HSEsol gives a slab cut parallel to the (100) plane of YScGa (thickness t ≈ 8 Å (ordered-cell indices), Cd substitution at the outermost Ga sites) a computed bandgap of 0.0 eV.

HSE06 predicts that an isolated sheet of SnBiSe (#156) (2 layers thick) has a computed bandgap of 0.0 eV.

evGW0@r2SCAN predicts that Li2O (#136) has a computed bandgap of 6.1 eV. Measurements on Li2O (Fm-3m) find an optical gap of 6.6 eV (optical absorption).

HSE06 predicts that the (10-10) Sc3NiAu2 surface (#164) (8.0 Å thick layer) has a computed bandgap of 0.0 eV.

HSE06 gives the (100) Rb2CuAuCl2Br4 surface (#139) (7.4 Å thick layer) a computed bandgap of 1.6 eV.

PBEsol+D3 gives Mg3CdHgSeTe4 (P1) a computed bandgap of 1.5 eV.

PBEsol gives ordered Mg0.5Zn0.5Se (#31) a computed bandgap of 1.8 eV.

HISS predicts that Co2NiCu2 (I4mm) has a computed bandgap of 0.0 eV.